DFT results

## SnSi₂Ge₃ (P3m1, #156)
r²SCAN results
average volume per atom: 23.7 Å³/atom

## NiCuSb₂ (P3̄m1, #164)
GGA-PBEsol results
N(E) within ~0.2 eV of E_F: 0.388 states/eV per atom
average v_F: 7.282 10⁵ m/s

## rhombohedral NaNbO₃ (R3c, #161), (112̄0) surface plane, 11.0 Å slab
GGA-PBEsol results
ionization energy: 6.51 eV

## LiB₂C₄ (Cmmm, #65), neutral Va_{B}, 28-atom host supercell, chemical potentials taken from the elemental phases
GGA-PBE results
E_f: 3.08 eV

## ordered Cs₀.₅Rb₀.₅Cl (P3̄m1, #164), (101̄0) surface plane, 12.0 Å slab
HSE06@PBE results
electron affinity χ: 1.48 eV

## Al₄Sb₃Bi (Pmm2, #25)
PBE+D3(BJ) results
remark: doubtful: it includes the strain energy of another functional's geometry
E_form: -0.03 eV per atom

## Ga₃AlP₃As (R3m, #160), neutral Va_{P} (site 2 of 3), 32-atom host supercell, chemical potentials taken from the elemental phases
PET-OMat-S (machine-learned potential) results
E_f: 3.12 eV

## PdNiZn₂ (Pmmm, #47)
r²SCAN results
remark: doubtful: it includes the strain energy of another functional's geometry
E_form: -0.39 eV per atom

## ZrPdSn (F4̄3m, #216)
GGA-PBE results
computed band gap: 0.47 eV

## GaCCl (P3̄m1, #164), neutral Hᵢ, simulation box of 24 atoms
rev-vdW-DF2 results
largest atomic shift in the host crystal: 0.592 angstrom

## PbAl₂SnO₆ (R3, #146)
r²SCAN results
average volume per atom: 10.9 Å³/atom

## Bi2SeS2 (Pnma)
GGA-PBE results
E_form: -0.35 eV per atom

## MgCdZn₂O₄ (P3m1, #156), (112̄0) surface plane, 6.5 Å slab
LDA results
avg. NN distance r_NN: 1.918 angstrom
slab thickness between the outermost nuclei: 5.535 angstrom
minimum atomic pair distance r_min: 1.834 angstrom

## InAlO₃ (R3c, #161)
MACE-MPA-0+D3(BJ) (machine-learned potential) results
Voigt–Reuss–Hill shear modulus: 95.71 GPa
E_VRH: 242.5 GPa
C11: 360.6 GPa
C12: 156.6 GPa
C13: 90.46 GPa
C33: 228.6 GPa

## MoNiSi (F-43m), As substituting for Si, 1 in 8
GGA-PBE results
lattice parameter along the a axis: 5.618 angstrom
mean dopant-site bond length (CN = 4): 2.462 angstrom
volume change per atom: 0.774 %

## Sc2In3AlN6 (C2/m)
GGA-PBEsol results
computed band gap: 1.68 eV

## W₂MoSi₆ (C2/m, #12)
GGA-PBEsol results
N(E) within ~0.4 eV of E_F: 0.134 states/eV per atom

## SbVSe₄ (P2/m, #10), two-dimensional structure, 1 layer thick
PBE+D3(BJ) results
remark: doubtful: the cell's symmetry or starting geometry may have kept it from a lower structure
magnetic moment: 0.13 μ_B/atom

## TiZrNTe₂ (R3m, #160), two-dimensional structure, N = 2 layers
LDA results
remark: doubtful
WF: 4.70 eV

## HfTa₂MoW₂C₆ (Pm, #6)
GGA-PBEsol results
average volume per atom: 10.8 Å³/atom

## β-InGaO₃, (100) surface plane, 19.0 Å slab
GGA-PBE results
ionization energy: 6.63 eV

## 1T-SnSe₂
RPBE results
computed min. direct gap: 0.934 eV
observed: smallest direct gap = 1.62 eV (CdI2 type, single crystal, 300 K, forbidden direct transitions, optical absorption edge)

## gamma-TeO₂
GGA-PBE results
average volume per atom: 16.9 Å³/atom
observed: volume = 15.23 Å³/atom (diffraction)

## Na₂PbO₂ (P2₁2₁2₁, #19), (010) surface plane, 6.8 Å slab
r²SCAN results
electron affinity χ: 2.13 eV

## TiHfCN (R3m, #160), neutral Va_{Ti}, simulation box of 28 atoms
GGA-PBEsol results
N(E) within ~0.4 eV of E_F: 0.203 states/eV per atom

## β-Si₃N₄ (P6₃/m, #176), neutral Va_{Si}, simulation box of 28 atoms
GGA-PBE results
mean outward NN displacement Δr around the defect: 0.133 angstrom
largest atomic shift in the host crystal: 0.193 angstrom

## Sc₂GaAlSe₆ (R3, #146)
GGA-PBE results
remark: doubtful: it includes the strain energy of another functional's geometry
E_form: -1.08 eV per atom

## WMoP₂As₂ (Cm, #8), Te_{As} (5-fold site), 8.33% Te doping
LDA results
N(E) within ~0.4 eV of E_F: 0.266 states/eV per atom

## tetrataenite (NiFe), (110) surface plane, 5.3 Å slab
GGA-PBEsol results
WF: 4.45 eV

## Sc₂InN₃ (P3̄m1, #164)
GGA-PBEsol results
lattice parameter along the a axis: 3.217 angstrom
c-axis length: 7.765 angstrom
theoretical density: 5.889 g/cm^3
avg. NN distance r_NN: 2.246 angstrom
minimum atomic pair distance r_min: 2.228 angstrom

## VWN₂ (Imm2, #44), (100) surface plane, 8.5 Å slab
SevenNet-0 (machine-learned potential) results
γ_surf: 1.77 J m-2

## Sb₂S₃ (R3̄m, #166)
HSEsol results
computed band gap: 0.49 eV
observed: Sb2S3 (Pnma): band gap = 1.7 eV (0 K)